DFT results

compound & space group & system & method & result & measured \\
\hline
SrMg$_{5}$ & No. 216 & - & PET-OMAD-S (machine-learned potential) & lowest ω$_{opt}$(Γ) (< 0 if imaginary) 101.9 1/cm & - \\
CsAuCuTe$_{2}$ & No. 67 & - & DFT (r2SCAN) & lowest ω$_{opt}$(Γ) (< 0 if imaginary) 24.44 1/cm & - \\
Hf$_{3}$Nb$_{5}$Ru$_{4}$ & No. 139 & +1% uniaxial strain along [001] & SevenNet-l3i5 (machine-learned potential) & lowest ω$_{opt}$(Γ) (< 0 if imaginary) -38.81 1/cm & - \\
InGa3P3Sb & P3m1 & +1.6% biaxial strain in the (11-20) plane & DFT-PBEsol & lowest ω$_{opt}$(Γ) (< 0 if imaginary) 42.27 1/cm & - \\
PdPtZn$_{10}$ & No. 12 & - & DFT-PBEsol & lowest ω$_{opt}$(Γ) (< 0 if imaginary) 60.47 1/cm & - \\
Co2Al2GaSi & Imma & - & MACE-MPA-0 (machine-learned potential) & lowest ω$_{opt}$(Γ) (< 0 if imaginary) 125.7 1/cm & - \\
C40 chromium disilicide & No. 180 & - & PET-MAD-S 1.6 (machine-learned potential) & lowest ω$_{opt}$(Γ) (< 0 if imaginary) 204.4 1/cm & - \\
TiIrCu & Cmcm & on the lattice of ZrIrCu & hybrid DFT (HSE06) & lowest ω$_{opt}$(Γ) (< 0 if imaginary) 52.77 1/cm & - \\
Hf$_{2}$V$_{2}$W$_{3}$ & No. 166 & - & SevenNet-0 (machine-learned potential) & lowest ω$_{opt}$(Γ) (< 0 if imaginary) 36.74 1/cm & - \\
SnSiGe2 & P3m1 & - & DFT (r2SCAN) & lowest ω$_{opt}$(Γ) (< 0 if imaginary) 36.12 1/cm & - \\
Al$_{2}$GaInN$_{3}$Sb & Pm & - & PET-MAD-S 1.6 (machine-learned potential) & lowest ω$_{opt}$(Γ) (< 0 if imaginary) -29.62 1/cm & - \\
SrGaP & No. 156 & - & BEEF-vdW & lowest ω$_{opt}$(Γ) (< 0 if imaginary) 120.3 1/cm & - \\
HfZrMoRh & P4mm & at 3 GPa & PET-OMat-S (machine-learned potential) & lowest ω$_{opt}$(Γ) (< 0 if imaginary) 92.90 1/cm & - \\
wurtzite GaN & P63mc & +3% biaxial strain in the (11-20) plane & DFT-PBEsol & lowest ω$_{opt}$(Γ) (< 0 if imaginary) 135.2 1/cm; average high-frequency dielectric constant 6.239; average lattice thermal conductivity at room temperature 149.8 W/(m·K); lattice thermal conductivity κ$_{⊥}$ (normal to c) at room temperature 154.8 W/(m·K); c-axis component of the lattice thermal conductivity tensor at room temperature 139.6 W/(m·K); orientation-averaged phonon thermal conductivity at room temperature for isotopically pure material 194.9 W/(m·K) & GaN (P63mc): thermal conductivity = 2 W/(cm K) (single crystal, 1e+18 carriers per cm³, in the basal plane, 298 K, n-type, laser flash); unstrained GaN (P63mc): thermal conductivity = 210 W/(m K) (300 K); unstrained GaN (hexagonal, P63mc): electronic permittivity = 5.35 (298 K); unstrained GaN (wurtzite, P63mc): thermal conductivity = 225 W/(m K) (along c, low defect density, natural isotopes) \\
spinel cadmium indium oxide & No. 227 & +0.5% uniaxial strain along [001] & PET-OMat-S (machine-learned potential) & lowest ω$_{opt}$(Γ) (< 0 if imaginary) 80.95 1/cm & - \\
CaSrGe & F-43m & - & PET-OMat-S (machine-learned potential) & lowest ω$_{opt}$(Γ) (< 0 if imaginary) 131.6 1/cm; average lattice thermal conductivity at room temperature 2.561 W/(m·K); orientation-averaged phonon thermal conductivity at room temperature for isotopically pure material 2.585 W/(m·K) & - \\